DFT results

| Formula | Symmetry | System | Theory | Remark | Result | measured |
|---|---|---|---|---|---|---|
| +1.5% strained Ir/Re/Ru(0001) surface at a temperature of 150 °C and a pressure of 100 Pa | - | - | PBE | - | lowest swap energy with the first subsurface layer 0.88 eV; O + H reaction barrier 0.95 eV; cleaning time (log10 of the value in seconds) 0.69 | - |
| ZrSb(010) surface | Cmcm | - | r²SCAN | - | E_surf 0.91 J/m² | - |
| Ag₂ZnI₄ (silver zinc iodide) | I4̄ | - | r²SCAN | - | net magnetization 0.00 μB/atom | - |
| MoSi2 | Fddd | interstitial H | r²SCAN | - | E_bind (single H interstitial) -1.61 eV; ΔV_rel(H_i) 3.6 Å^3; change in total cell magnetisation on addition of one hydrogen atom 0.00 μ_B | - |
| Th₂VN₃(011) surface | Immm | - | r²SCAN | - | workfunction 2.94 eV | - |
| NbC/AlN (12 ML)/GaN at a strain of −2.2% with In in channel plane 3 | - | - | LDA | planes in order from the GaN | sheet density 21.2 10¹²/cm²; mean height of the potential barrier 2.28 eV; smallest buckling amplitude among the nitride planes 0.58 angstrom; 2DEG depth z_2DEG 5.60 angstrom; subband splitting energy 1.19 eV | - |
| La₂SbO₂ | I4/mmm | - | r²SCAN | - | theoretical E_gap 0.00 eV | La2SbO2 (anti-ThCr2Si2 type tetragonal, I4/mmm): band gap 0.17 eV (film, optical absorption) |
| GeHBr(CH3)2 | - | - | PBE-D3 | - | lattice binding energy 61.3 kJ mol⁻¹; volume per mole 81.1 cm³/mol | - |
| Ni₂TaAl(111) surface | Fm3̄m | without spin polarization | r²SCAN | - | workfunction 4.62 eV | - |
| LuRhPo | F-43m | - | r2SCAN+rVV10 | - | net magnetization 0.00 μB/atom | - |
| TaGeSb | P4/nmm | - | r²SCAN | - | density 10.90 g/cm3; energy above the convex hull of competing phases 16 meV/atom; E_coh 5.00 eV atom⁻¹; total DOS at the Fermi energy 0.29 per eV per atom | - |
| Na₃O(N₃) | I4/mcm | - | r²SCAN | - | theoretical minimum vertical gap between the valence and conduction bands 2.53 eV | - |